We ran PBEsol on Mg<sub>3</sub>ZnCd<sub>2</sub>S<sub>4</sub>Se<sub>2</sub> [P1, triclinic] and found that its volume per atom is 23.7 Å³/atom. We ran HISS+SOC on the Rh<sub>2</sub>Pd(0001) surface [P-3m1, trigonal] (6.6 Å thick) and found that its E<sub>vac</sub> − E<sub>F</sub> is 4.76 eV. We ran RS-DDH on Te substituting for Se (site 2 of 2) in Zn4SSe3 [P-4m2] (1 in 12) and found that its computed maximum gap around the Fermi energy is 2.509 eV and its computed occupied-unoccupied gap is 2.509 eV. When CsZn2BO3Cl2 [R32] is calculated with PBEsol, the bulk modulus B<sub>0</sub> is 36 GPa. We ran BEEF-vdW on the (110) surface of Ni4AgAl5 [P4/mmm] (6.1 Å film) and found that its mean density of states in a window of roughly ±0.2 eV centred on E<sub>F</sub> is 0.466 states/eV per atom. We ran MS1 on the scheelite-type SrCrO<sub>4</sub>(001) surface (9.2 Å thick) and found that its E<sub>vac</sub> − E<sub>VBM</sub> is 7.17 eV. We ran PBEsol on Ti<sub>2</sub>TaMoC<sub>3</sub> [P-1, triclinic] and found that its mean density of states in a window of roughly ±0.4 eV centred on E<sub>F</sub> is 0.427 states/eV per atom and its mixing energy relative to Ti<sub>2</sub>Ta<sub>2</sub>C<sub>3</sub> and Ti<sub>2</sub>Mo<sub>2</sub>C<sub>3</sub> in the C2/m structure is 6.614 meV per atom. When Cd substituting for Co in VCo3 [Pm-3m] (1 in 24) is calculated with r2SCAN, the mean density of states in a window of roughly ±0.4 eV centred on E<sub>F</sub> is 0.818 states/eV per atom. When a neutral Hf vacancy (site 2 of 2) in Hf4SnAsN2 [P-6m2] (32-atom cell, from the pure elements) is calculated with PET-OMat-S (machine-learned potential), the E<sub>f</sub> is 1.79 eV. We ran PBEsol on a thin (001)-oriented layer of MgLa<sub>3</sub>Al (t<sub>film</sub> ≈ 11 Å, surface ∥ parent {110}_tet, Sm replacing the outermost La) and found that its net magnetization is 1.31 μ_B/atom. When the CaSc<sub>4</sub>Ga<sub>5</sub>(101) surface [P4/mmm, tetragonal] (9.9 Å thick) is calculated with r²SCAN+D3(BJ)-ATM+SOC, the E<sub>vac</sub> − E<sub>F</sub> is 3.53 eV. We ran PBEsol on Si substituting for Sn in IrSn [P-3m1] (1 in 18) and found that its energy of substitution is -0.85 eV. We ran r²SCAN+rVV10+SOC on a Pb-on-Bi substitution (Pb<sub>Bi</sub>) in Ti<sub>4</sub>MoBi [C2/m, monoclinic] (sublattice concentration 1/6) (remark: doubtful: it includes the strain energy of another functional's geometry) and found that its energy of substitution is 0.00 eV. When the Hf<sub>2</sub>ZnIn(110) surface [P4/mmm, tetragonal] (6.4 Å thick) is calculated with r2SCAN, the mean density of states in a window of roughly ±0.2 eV centred on E<sub>F</sub> is 0.932 states/eV per atom. When the IrSi(010) surface [P2<sub>1</sub>/c, monoclinic] (15.9 Å thick) is calculated with r²SCAN+SOC, the E<sub>vac</sub> − E<sub>F</sub> is 4.77 eV. As measured, IrSi (Pnma) has a work function of 5.08 eV (photoemission in UHV). We ran r2SCAN on a neutral vacant Ba site (Va<sub>Ba</sub>) in BaAg<sub>2</sub>GaGe [P4/nmm, tetragonal] (30-atom supercell, elemental reference states) and found that its E<sub>f</sub> is 3.72 eV.